Calculated properties

We ran r2SCAN meta-GGA on the hexagonal CrRh<sub>3</sub> (0001) surface in P6<sub>3</sub>/mmc (t<sub>film</sub> = 8.4 Å) (remark: doubtful) and found that its work function is 4.87 eV.

We ran DFT (PBEsol) on a thin film exposing the (010) face of TaPt<sub>2</sub>Si<sub>3</sub> (ca. 9 Å thick, in the ordered crystal's own setting, outermost Ta sites occupied by Ti) and found that its work function is 4.00 eV.

We ran vdW-DF-cx on a thin film exposing the (10-10) face of MnNi<sub>5</sub> (approximately 7 Å in thickness, {11-20}-oriented with respect to the parent hexagonal axes) and found that its work function is 4.35 eV.

We ran PBEsol+SOC on the β-uranium disilicide (11-20) surface in P6/mmm (t<sub>film</sub> = 6.0 Å) and found that its work function is 3.92 eV. Measurements on USi2 (phase not stated) find a work function of 3 eV (thermionic emission).

When the orthorhombic NbCoGe (0 0 1) surface in Pnma (t<sub>film</sub> = 3.5 Å) is calculated with DFT (PBEsol), the work function is 4.18 eV.

We ran DFT (PBEsol) on the (110) surface of HfRuCoAl in F-43m (8.6 Å film) and found that its work function is 4.42 eV.

When a thin film exposing the (101) face of Th<sub>2</sub>Ge (thickness ≈ 12 Å) is calculated with DFT (PBEsol), the work function is 3.09 eV.

We ran rVV10 on a sheet of Hf4SnSe9Te in Cm (2 layers) and found that its work function is 5.55 eV.

When the (110) surface of RuNi2Cu in P4/mmm (3.6 Å film) is calculated with BEEF-vdW, the work function is 5.09 eV.

When the (100) surface of PtPd3Ni4 in I4/mmm (9.4 Å film) is calculated with r2SCAN+rVV10, the work function is 4.98 eV.

When a thin film exposing the (10-11) face of Fr<sub>2</sub>BiF<sub>6</sub> (≈8-Å-thick layer, indices in the ordered crystal's lattice basis) is calculated with HISS, the work function is 6.76 eV.

When the hexagonal UPtSn (10-10) surface in P-62m (t<sub>film</sub> = 6.3 Å) is calculated with DFT (PBEsol), the work function is 3.42 eV.

When a nanosheet of trigonal HfTi<sub>2</sub>Te<sub>6</sub> in P-31m (1L) is calculated with rVV10 (remark: doubtful), the work function is 4.93 eV.

When the MnP-type iridium monosilicide (0 1 0) surface in Pnma (t<sub>film</sub> = 9.7 Å) is calculated with rVV10, the work function is 5.02 eV. As measured, IrSi (Pnma) has a work function of 5.08 eV (photoemission in UHV).

We ran r2SCAN+SOC on the rhombohedral VTa<sub>2</sub>NbC<sub>4</sub> (11-20) surface in R-3m (t<sub>film</sub> = 4.6 Å) and found that its work function is 4.12 eV.

We ran r2SCAN+SOC on the tetragonal NbV<sub>4</sub>Pt<sub>5</sub> (1 0 1) surface in P4/mmm (t<sub>film</sub> = 10.7 Å) and found that its work function is 4.49 eV.